Calculated properties

## HfWCSi (space group R3m)
WC results
remark: doubtful: it includes the strain energy of another functional's geometry
heat of formation: -0.38 eV atom⁻¹

## ordered WS1.75Se0.25 (space group Cm, #8)
GGA-PBE results
remark: doubtful: it includes the strain energy of another functional's geometry
heat of formation: -0.82 eV atom⁻¹

## ordered Ga0.25In0.75As (space group R3m, #160)
GGA-PBE results
heat of formation: -0.25 eV atom⁻¹

## NiMn (space group P4/mmm)
GGA-PBE results
remark: doubtful: it includes the strain energy of another functional's geometry
heat of formation: -0.14 eV atom⁻¹

## Ta6PtPd (space group P4/mmm, #123)
PET-OMat-S (machine-learned potential) results
heat of formation: -0.20 eV atom⁻¹

## LiSnS3 (space group P4mm, #99)
MACE-MPA-0 (machine-learned potential) results
heat of formation: -0.32 eV atom⁻¹

## IrWO5 (space group Amm2, #38)
vdW-DF results
heat of formation: -1.54 eV atom⁻¹

## PdCuSnBi (space group Pmm2, #25)
GGA-PBE results
heat of formation: -0.16 eV atom⁻¹

## orthorhombic platinum monogermanide
PET-OMat-S (machine-learned potential) results
heat of formation: -0.46 eV atom⁻¹
experiment: formation enthalpy = -91 kJ/mol (by direct synthesis calorimetry)

## GaBAsBi (space group R3m, #160)
r²SCAN+rVV10 results
heat of formation: 0.24 eV atom⁻¹

## Na2Cr2Al2O7 (space group Cc, #9)
PBE+U results
heat of formation: -2.45 eV atom⁻¹

## MgLu2O4 (space group I4/mmm, #139)
r²SCAN results
heat of formation: -3.35 eV atom⁻¹

## ordered PtNiGe0.5Si1.5 (space group Pm, #6)
PET-OMat-S (machine-learned potential) results
heat of formation: -0.52 eV atom⁻¹

## Ti2TaCu6Pt3 (space group Pmm2, #25)
LDA results
heat of formation: -0.18 eV atom⁻¹

## TaC (tantalum monocarbide) (space group P63/mmc, #194)
GGA-PBEsol results
heat of formation: -0.45 eV atom⁻¹
experiment: TaC (NaCl type, Fm-3m): formation enthalpy = -34.2 kcal/mol (298 K)

## FeTi2S3Se (space group Cm)
GGA-PBEsol results
heat of formation: -1.19 eV atom⁻¹

## In4P3N (space group P-43m, #215)
LDA results
heat of formation: -0.12 eV atom⁻¹

## NaAgH2S2 (space group Pccm, #49)
GGA-PBE results
heat of formation: -0.38 eV atom⁻¹

## Pb2ZrSnO6 (space group Pmm2, #25)
r²SCAN results
remark: doubtful: it includes the strain energy of another functional's geometry
heat of formation: -2.21 eV atom⁻¹

## ordered Sn0.5Ge0.5S0.75Te0.25, free-standing 2D crystal
rev-vdW-DF2 results
heat of formation: -0.29 eV atom⁻¹

## cubic spinel nickel cobalt oxide
GGA-PBEsol results
heat of formation: -1.07 eV atom⁻¹

## CdZnV2S7 (space group C2, #5)
GGA-PBEsol results
heat of formation: -0.49 eV atom⁻¹

## Pb2ZnCl6 (space group I4/mmm)
GGA-PBE results
heat of formation: -1.02 eV atom⁻¹

## La2Pd3IrSi4 (space group P4mm)
r²SCAN results
remark: doubtful: it includes the strain energy of another functional's geometry
heat of formation: -1.00 eV atom⁻¹

## AuAg2Sn (space group Pmm2, #25)
PET-OMAD-S (machine-learned potential) results
heat of formation: 0.05 eV atom⁻¹

## SrPbTi2O6 (space group Amm2, #38)
BLYP results
remark: doubtful: it includes the strain energy of another functional's geometry
heat of formation: -2.92 eV atom⁻¹

## EuFe6Sn4Ge2 (space group P6/mmm)
PBE+U results
heat of formation: -0.11 eV atom⁻¹

## BiGaO3 (space group Imma, #74)
GGA-PBEsol results
heat of formation: -1.58 eV atom⁻¹

## ordered MoSe1.75Te0.25 (space group Cm, #8)
rev-vdW-DF2 results
heat of formation: -0.62 eV atom⁻¹

## ScInO3 (space group R3c)
GGA-PBEsol results
heat of formation: -2.59 eV atom⁻¹

## ordered MoS0.5Se0.5Te (space group P3m1, #156)
PBE+D3(BJ) results
heat of formation: -0.51 eV atom⁻¹

## FeAsO4 (space group Cmcm)
GGA-PBEsol results
heat of formation: -1.20 eV atom⁻¹
experiment: FeAsO4 (P21/c): formation enthalpy = -899 kJ/mol (298.15 K, calorimetry)